Calculated properties

[PET-MAD-S 1.6 (machine-learned potential)] monoclinic InGa₂Al₃Sb₆ [Cm]: bulk modulus = 48 GPa
[PET-OMat-S (machine-learned potential)] trigonal AlMoN₂ [P-3m1]: bulk modulus = 289 GPa
[GFN1-xTB (tight binding)] monoclinic Ga₂AlAs₃ [Cm]: bulk modulus = 59 GPa
[optB88-vdW] wurtzite InN [P63mc]: bulk modulus = 121 GPa [measured: bulk modulus 126 GPa (wurtzite)]
[WC] rock-salt TiN: bulk modulus = 300 GPa [measured: bulk modulus 318 GPa (rock-salt)]
[PBE] tetragonal ScAsO₄ [I-4]: bulk modulus = 13 GPa
[MACE-MPA-0 (machine-learned potential)] cubic Ba₂OsInO₆ [Fm-3m] (remark: not the ground state): bulk modulus = 132 GPa
[PET-OMat-S (machine-learned potential)] NbSi5C6 [P3m1]: bulk modulus = 199 GPa
[PW91] trigonal InBAsSb [P3m1]: bulk modulus = 61 GPa
[PET-MAD-S 1.6 (machine-learned potential)] orthorhombic CaZn₂PBi [Pmmm]: bulk modulus = 54 GPa
[PBEsol] cubic Pt₇Cu [Fm-3m]: bulk modulus = 275 GPa
[MACE-MPA-0 (machine-learned potential)] cubic Na [Im-3m]: bulk modulus = 7 GPa [measured: bulk modulus 6.8 GPa (bcc, 298 K)]
[SevenNet-l3i5 (machine-learned potential)] trigonal MgSnP₂ [P3m1]: bulk modulus = 49 GPa
[PET-OMat-S (machine-learned potential)] orthorhombic PdCoB₂ [Pmn2₁]: bulk modulus = 238 GPa
[MACE-MPA-0 (machine-learned potential)] tetragonal SrEuCuO₄ [I4mm]: bulk modulus = 125 GPa
[Stillinger-Weber (force field)] trigonal ordered Cd₀.₅Hg₀.₅S [P3m1]: bulk modulus = 65 GPa
[r2SCAN] cubic WO₃: bulk modulus = 258 GPa [measured: WO3 (P21/c): bulk modulus 27 GPa]
[CHGNet 0.3.0 (machine-learned potential)] bcc W: bulk modulus = 264 GPa [measured: bulk modulus 311 GPa (293 K)]
[PET-MAD-S 1.6 (machine-learned potential)] hexagonal LiMgC₁₂ [P6/mmm]: bulk modulus = 141 GPa
[PBEsol] Zn2STe [P3m1]: bulk modulus = 60 GPa
[r2SCAN] orthorhombic ordered Sc₀.₈Ga₀.₂N [Immm], cell parameters taken from Sc₄InN₅: bulk modulus = 169 GPa
[r2SCAN] cubic Pd [Fm-3m]: bulk modulus = 186 GPa [measured: bulk modulus 176 GPa (polycrystal)]
[SevenNet-0 (machine-learned potential)] cubic Hf₃VC₄ [Pm-3m]: bulk modulus = 261 GPa
[PET-MAD-S 1.6 (machine-learned potential)] orthorhombic SnSi₅ [Amm2]: bulk modulus = 77 GPa
[SevenNet-0 (machine-learned potential)] ScGaN2 [R-3m], on the lattice of ScAlN2: bulk modulus = 246 GPa
[PBE+D3(BJ)] hexagonal WMoSe₂Te₂ [P-6m2]: bulk modulus = 53 GPa
[SevenNet-l3i5 (machine-learned potential)] monoclinic PtCo₃SiGe₃ [Pm]: bulk modulus = 157 GPa
[PBE] orthorhombic InSe [Pnnm]: bulk modulus = 18 GPa [measured: InSe (3-layer polytype, R3m): bulk modulus 35 GPa (ultrasonic measurement)]
[PBE] cubic In [Fm-3m]: bulk modulus = 35 GPa [measured: In (I4/mmm): bulk modulus 39.3 GPa (298 K)]
[MACE-MPA-0 (machine-learned potential)] cubic Zr₄C₃N [Pm-3m]: bulk modulus = 269 GPa
[PBEsol] orthorhombic InAlAsSb [Pmm2], cell parameters taken from InAlPSb: bulk modulus = 70 GPa
[SevenNet-l3i5+D3(BJ) (machine-learned potential)] 3R-WS₂: bulk modulus = 64 GPa [measured: WS2 (P63/mmc): bulk modulus 61 GPa]